DFT results

PBE gives a (10-10) slab of GaAl (approximately 8 Å thick, {211} in cubic notation, with zinc replacing the outermost aluminum) a work function φ of 4.1 eV. r2SCAN gives the α-nickel sulphide(11-20) surface (5.1 Å thin film) a work function φ of 5.2 eV. r2SCAN predicts that an ultrathin sheet of Mo3Nb2VS12 has a work function φ of 6.2 eV. LDA gives an ultrathin sheet of Ni2Ga2S4Br3Cl a work function φ of 5.8 eV. r2SCAN gives an ultrathin sheet of tantalum(IV) selenide (TaSe2) a work function φ of 5.5 eV. PBE gives the (001) surface of β-FeB (Pnma) (8.0 Å film) a work function φ of 4.7 eV. Experiment gives FeB (Pnma) a work function of 3.6 eV. r²SCAN+rVV10 predicts that a sheet of NbWS2Se2 (Cm) (1 layer) has a work function φ of 5.8 eV. PBE+rVV10L gives the CuBiOTe(100) surface (P4/nmm) (4.0 Å thin film) a work function φ of 3.7 eV. PBEsol gives the Sn2GeSi(010) surface (Cm) (11.0 Å thin film) a work function φ of 4.1 eV. LDA predicts that the Pd2SiGe(010) surface (Pmc21) (12.3 Å thin film) has a work function φ of 4.5 eV. LDA predicts that the Mg10CdPb(10-10) surface (P-62m) (14.3 Å thin film) has a work function φ of 3.0 eV. PBEsol predicts that As on the Se site in a sheet of Ge2S3Se (1 out of 6) (remark: doubtful) has a work function φ of 5.4 eV. PBEsol predicts that the PdZnAl4(11-20) surface (R-3m) (4.2 Å thin film) has a work function φ of 4.5 eV. PBE+rVV10L+U predicts that the (10-10) face of titanium(II) oxide (TiO) (P-62m) (15.6 Å thin film) has a work function φ of 3.9 eV. As measured, TiO (phase not stated) has a work function of 4.7 eV (photoemission spectroscopy). PBEsol gives the (001) surface of B20 NiSi (P213) (8.9 Å film) a work function φ of 4.8 eV. Measurements on NiSi (Pnma) find a work function of 4.82 eV. r2SCAN gives the (111) face of gold (Au) (7.1 Å thin film) (remark: doubtful) a work function φ of 5.3 eV. As measured, it has a work function of 5.5 eV ((111) face, two-photon photoemission).